[LDA] monoclinic Ga4CaO7 in No. 15, Mo substituting for Ca (MoCa), site fraction 1/4: calculated widest band gap in the vicinity of the Fermi level = 2.229 eV, calculated gap between the highest occupied and lowest unoccupied levels = 0.000 eV
[HISS] orthorhombic Ga2In3N5 in No. 44: calculated widest band gap in the vicinity of the Fermi level = 1.925 eV, calculated gap between the highest occupied and lowest unoccupied levels = 1.925 eV
[GW (G0W0 from r²SCAN)] tetragonal Zn6CdMgS8 in No. 111: calculated widest band gap in the vicinity of the Fermi level = 3.508 eV, calculated gap between the highest occupied and lowest unoccupied levels = 3.508 eV
[HSE06] tetragonal AgKC2 in No. 123: calculated widest band gap in the vicinity of the Fermi level = 3.319 eV, calculated gap between the highest occupied and lowest unoccupied levels = 3.319 eV
[HSE06] BeCdZn2S4 in Cm: calculated widest band gap in the vicinity of the Fermi level = 3.183 eV, calculated gap between the highest occupied and lowest unoccupied levels = 3.183 eV
[BEEF-vdW] monoclinic VMg5O6 in No. 12, S substituting for O (S_O) (site 2 of 2), site fraction 1/18: calculated widest band gap in the vicinity of the Fermi level = 1.086 eV, calculated gap between the highest occupied and lowest unoccupied levels = 1.086 eV
[HSE06] rhombohedral TaBiBa2O6 in No. 148: calculated widest band gap in the vicinity of the Fermi level = 3.606 eV, calculated gap between the highest occupied and lowest unoccupied levels = 3.606 eV [experimental value: TaBiBa2O6 (R-3): band gap = 3.2 eV (film, 40 nm, optical absorption)]
[r²SCANh] orthorhombic lanthanum tantalate, Ir substituting for Ta (IrTa), site fraction 1/4: calculated widest band gap in the vicinity of the Fermi level = 1.593 eV, calculated gap between the highest occupied and lowest unoccupied levels = 1.593 eV, total spin magnetic moment of the cell = 2 μ_B, highest spin magnetic moment among all atomic sites = 0.941 μ_B
[HSE06] tetragonal Zn2MgS3 in No. 119, As substituting for S (AsS) (next to 4 Zn), 3.7% As substitution: calculated widest band gap in the vicinity of the Fermi level = 1.931 eV, calculated gap between the highest occupied and lowest unoccupied levels = 0.648 eV, total spin magnetic moment of the cell = 1 μ_B, highest spin magnetic moment among all atomic sites = 0.308 μ_B
[r²SCANh] KGeF3 in P21/m: calculated widest band gap in the vicinity of the Fermi level = 4.581 eV, calculated gap between the highest occupied and lowest unoccupied levels = 4.581 eV
[SCAN+rVV10] alpha-AgGaO2 in R-3m: calculated widest band gap in the vicinity of the Fermi level = 0.971 eV, calculated gap between the highest occupied and lowest unoccupied levels = 0.971 eV [experimental value: band gap = 2.4 eV (α)]
[DD-RSH-CAM] orthorhombic ZnCa3O4 in No. 65, neutral O vacancy defect (VO) (next to 5 Ca and 1 Zn), 32-atom simulation cell: calculated widest band gap in the vicinity of the Fermi level = 3.422 eV, calculated gap between the highest occupied and lowest unoccupied levels = 3.422 eV